Calculated properties

B3LYP gives SiCO4 (space group P2_1, no. 4) a calculated band gap Eg of 8.88 eV.

PBE+D3(BJ) gives Mo2Nb2Se7Te (space group Pm, no. 6) a density of electronic states g(E) within roughly 0.4 eV on either side of the Fermi level of 0.398 states/eV per atom.

PBEsol gives Nb2O5 (space group Pmm2, no. 25) (+1% biaxial strain in the (010) plane) a CBM effective mass of 0.58 m0. As measured, unstrained Nb2O5 (phase not stated) has an electron mass of 3 m_e (density-of-states).

r2SCAN predicts that defect chalcopyrite Ga2HgSe4 has a calculated band gap Eg of 1.38 eV. Experimentally, it has a band gap of 1.95 eV (defect chalcopyrite, 298 K).

LAK gives FeTi6TeS (space group P-6, no. 174) (on the lattice of Zr6FeTeS) a density of electronic states g(E) within roughly 0.2 eV on either side of the Fermi level of 1.176 states/eV per atom.

PET-OMat-S (machine-learned potential) predicts that Cr3Hf2N5 (space group I4/mmm, no. 139) (remark: not the ground state) has an elastic tensor component C44 of 77.77 GPa, a Hill-averaged Poisson ratio of 0.257, a longitudinal acoustic velocity (polycrystalline average) of 6.147 km/s, a polycrystalline transverse sound velocity of 3.517 km/s and a Debye characteristic temperature from elastic data of 535.0 K.

TPSS gives FeTi (space group Pm-3m, no. 221) a V/N of 12.6 Å^3/atom. Experiment gives it a volume of 13.18 Å³/atom (diffraction).

PBE gives TiO2 (space group P6_222, no. 180) a V/N of 20.1 Å^3/atom. In the lab, TiO2 (P42/mnm) shows a volume of 10.39 Å³/atom (diffraction).

rVV10 predicts that Sn4S2TeSe (space group Pm) (-2.4% biaxial strain in the (001) plane) has an E_strained − E_unstrained of 7.915 meV per atom and an avg. in-plane stress (+ = tension) of -1.945 GPa.

PBEsol gives Al2GaInSe6 (space group R3, no. 146) (+1.12% shear strain between [0001] and [1-100]) (remark: doubtful: the gap is so narrow that the bands may be inverted) a CBM effective mass of 0.05 m0.

LDA predicts that D022 Ni3V (space group I4/mmm, no. 139) has a density of electronic states g(E) within roughly 0.2 eV on either side of the Fermi level of 0.663 states/eV per atom and a Fermi velocity averaged over the Fermi surface of 2.744 10⁵ m/s.

PBEsol predicts that Pb3SSe2 (space group P-3m1, no. 164) has a calculated band gap Eg of 0.16 eV.